Computed values

DFT (PBE) predicts that CrB-type YSi (-2.4% biaxial strain in the (100) plane) has a mean atomic volume of 21.0 Å³/atom. DFT-LDA predicts that D022 TiAl<sub>3</sub> in I4/mmm has a mean atomic volume of 15.0 Å³/atom. rigid-ion Morse (force field) gives CaFe<sub>2</sub>O<sub>4</sub> in Cmcm (-2% uniaxial strain along [001]) (remark: doubtful: it relaxed to a cell whose proportions differ from the given one's by over 8%) a mean atomic volume of 10.2 Å³/atom. optB88-vdW gives rock-salt GeSe in Fm-3m a mean atomic volume of 23.5 Å³/atom. When GeSe (Pnma) is measured, the volume is 22.91 Å³/atom (diffraction). MACE-MPA-0 (machine-learned potential) predicts that YScIn<sub>2</sub>N<sub>4</sub> in P2/m has a mean atomic volume of 13.1 Å³/atom. DFT (PBE) gives LiScN2Cl2 in P21/c a mean atomic volume of 20.4 Å³/atom. r2SCAN meta-GGA gives TaVO<sub>5</sub> in Cmmm (at 3 GPa) a mean atomic volume of 16.7 Å³/atom. In the lab, TaVO5 (Pnma) at ambient pressure shows a volume of 16.19 Å³/atom (diffraction). DFT (PBEsol) predicts that TaMoGe2Si2 in Cm has a mean atomic volume of 14.6 Å³/atom. DFT (PBE) predicts that HgZn<sub>5</sub>S<sub>4</sub>Se<sub>2</sub> in Cm (+1.5% biaxial strain in the (001) plane) has a mean atomic volume of 22.7 Å³/atom. rev-vdW-DF2 gives AlBN<sub>2</sub> in P3m1 a mean atomic volume of 8.1 Å³/atom. PET-MAD-S 1.6 (machine-learned potential) predicts that TiNb<sub>5</sub>N<sub>6</sub> in P-6m2 has a mean atomic volume of 10.5 Å³/atom. r2SCAN meta-GGA gives CdHgZnS<sub>3</sub> in P3m1 a mean atomic volume of 23.6 Å³/atom.